When InGaN2 (R3m, rhombohedral) is calculated with PBEsol+D3(BJ), the average volume per atom is 13 Å³ per atom.
We ran HSE06 on CsKNa2Te2 (P4mm, tetragonal) (-1.2% biaxial strain in the (110) plane) and found that its average volume per atom is 38 Å³ per atom.
We ran r²SCAN+D3(BJ) on Zr3S3SeTe2 (Cm, monoclinic) (+3% biaxial strain in the (001) plane, other dimensions held) and found that its average nearest-neighbor distance ⟨dNN⟩ is 2.687 Å, its minimum distance from Zr to its nearest neighbors is 2.584 Å and its maximum distance from Zr to its first-shell neighbors is 2.977 Å.
We ran SevenNet-l3i5 (machine-learned potential) on Be3CdS2Se2 (R3m, rhombohedral) and found that its GH is 29.64 GPa, its VRH-averaged elastic modulus E is 78.59 GPa, its elastic stiffness constant C11 is 109.4 GPa, its elastic stiffness constant C12 is 43.81 GPa, its elastic stiffness constant C13 is 54.68 GPa and its elastic stiffness constant C33 is 170.9 GPa.
When ε-dititanium nitride (P42/mnm, tetragonal) is calculated with r2SCAN, the average volume per atom is 12 Å³ per atom. As measured, it has a volume of 12.37 Å³/atom (diffraction).
We ran OFR2 on CsYS2 (R3m) and found that its average volume per atom is 28 Å³ per atom.
We ran rVV10 on indium monoarsenide (P4/nmm, tetragonal) and found that its average volume per atom is 26 Å³ per atom. Experimentally, InAs (F-43m) has a volume of 27.79 Å³/atom (diffraction).
We ran BEEF-vdW on InSbCl6 (P312, trigonal) and found that its elastic stiffness constant C13 is 3.45 GPa, its elastic stiffness constant C33 is 17.48 GPa, its elastic stiffness constant C44 is 1.81 GPa and its Poisson's ratio (Hill) is 0.333.
When C40 tungsten silicide (-1% uniaxial strain along [1-100]) is calculated with sX-LDA, the computed band gap Eg is 0.3 eV. In the lab, WSi2 (hexagonal, P6222) shows a band gap of 0.4 eV (film, resistivity vs temperature).
When MgAuAs (P63mc, hexagonal) is calculated with r²SCAN-L, the computed band gap Eg is 0.0 eV.
When Mo2InGaO8 (Imm2, orthorhombic) is calculated with r2SCAN, the ΔEf is -2.0 eV per atom.
We ran HISS+SOC on Ba2Ag2SeTeBr2 (P4mm, tetragonal) and found that its lowest q = 0 optical phonon frequency ν_opt (minus sign if imaginary) is 23.86 cm^-1.
When scandium digermanide (Cmcm, orthorhombic) (-1% biaxial strain in the (001) plane) is calculated with PBEsol (remark: without LO-TO splitting), the maximum zone-center phonon frequency (no LO-TO splitting) is 284 cm^-1.
We ran PBEsol on PdRu7Si4 (I-42m, tetragonal) and found that its electronic DOS in a window of about ±0.4 eV centered on the Fermi energy is 1.104 states/eV per atom.
When strontium hexafluorozirconate (Fm-3m, cubic) is calculated with GW (G0W0@r²SCAN), the computed smallest valence-to-conduction band gap at the same k-point is 10.91 eV.
When Mn2Ge (P63/mmc, hexagonal) (+0.5% biaxial strain in the (0001) plane) is calculated with r2SCAN, the a is 4.267 Å, the lattice parameter c is 5.279 Å, the crystallographic density Dx is 7.281 g/cc, the average nearest-neighbor distance ⟨dNN⟩ is 2.522 Å, the minimum distance from Ge to its nearest neighbors is 2.464 Å and the maximum distance from Ge to its first-shell neighbors is 2.795 Å.
We ran MS0 on BaAuIn3 (I4mm, tetragonal) and found that its computed band gap Eg is 0.0 eV.
We ran HSE06 on ZrNi6Si4 (P-6m2, hexagonal) and found that its lowest q = 0 optical phonon frequency ν_opt (minus sign if imaginary) is 123.7 cm^-1.
We ran r2SCAN on Ce3FeN (Pm-3m, cubic) (remark: not the ground state) and found that its electronic DOS in a window of about ±0.2 eV centered on the Fermi energy is 1.508 states/eV per atom, its spin polarization near EF is -11.81 % and its maximum spin magnetic moment on a single atom is 3.394 μ_B.
When WPdCo (Cmcm) is calculated with RPA@r²SCAN, the ΔEf is 0.0 eV per atom.
We ran EAM (force field) on WPt5 (P-62m, hexagonal) (+3% uniaxial strain along [1-100], other dimensions held) (remark: without LO-TO splitting) and found that its maximum zone-center phonon frequency (no LO-TO splitting) is 139 cm^-1.
When Zr3As2O3 (Cmcm) is calculated with r2SCAN, the crystallographic density Dx is 5.277 g/cc, the average nearest-neighbor distance ⟨dNN⟩ is 2.207 Å, the a is 5.274 Å, the lattice constant b is 10.59 Å, the lattice parameter c is 10.63 Å and the ⟨dNN⟩ (As site, 4-fold coordination) is 2.676 Å.
We ran BEEF-vdW on BaPtSb2 (P2/m, monoclinic) and found that its average volume per atom is 31 Å³ per atom.
We ran r²SCAN+rVV10 on HfNb3CN3 (Pm-3m) (remark: doubtful: it includes the strain energy of another functional's geometry) and found that its ΔEf is -1.3 eV per atom.
When LiNi2Au9 (P-3m1, trigonal) is calculated with MACE-MPA-0 (machine-learned potential), the lowest q = 0 optical phonon frequency ν_opt (minus sign if imaginary) is 35.36 cm^-1.
We ran PBEsol on K3GeSe3 (C2/m) (-3.6% biaxial strain in the (010) plane, other dimensions held) and found that its static dielectric constant κ is 8.
We ran r2SCAN on BaAu3Ga2 (P6/mmm, hexagonal) (on the lattice of BaPd3Ga2) and found that its electronic DOS in a window of about ±0.2 eV centered on the Fermi energy is 0.460 states/eV per atom, its Drude plasma energy ħω_p averaged over directions is 5.600 eV, its intraband plasma energy for polarisation parallel to the basal plane is 4.224 eV, its unscreened plasma frequency along c is 7.642 eV, its bulk resistivity × MFP, directional mean is 13.05 10⁻¹⁶ Ω m² and its product of resistivity and electron mean free path in the ab plane is 17.28 10⁻¹⁶ Ω m².
When Zr2Nb2CN3 (Cmmm, orthorhombic) is calculated with r2SCAN, the electronic DOS in a window of about ±0.2 eV centered on the Fermi energy is 0.331 states/eV per atom.
We ran r²SCAN+SOC on Ti2NbZn3 (P4/mmm, tetragonal) and found that its electronic DOS in a window of about ±0.2 eV centered on the Fermi energy is 0.861 states/eV per atom.
We ran PET-OMAD-S (machine-learned potential) on hexagonal hafnium diboride (+1% uniaxial strain along [1-100]) (remark: without LO-TO splitting) and found that its maximum zone-center phonon frequency (no LO-TO splitting) is 759 cm^-1.
When V2Pd (Fmmm) is calculated with PET-OMat-S (machine-learned potential), the average volume per atom is 14 Å³ per atom.
When ScGa4N5 (I4/m, tetragonal) is calculated with PBEsol, the average volume per atom is 10 Å³ per atom.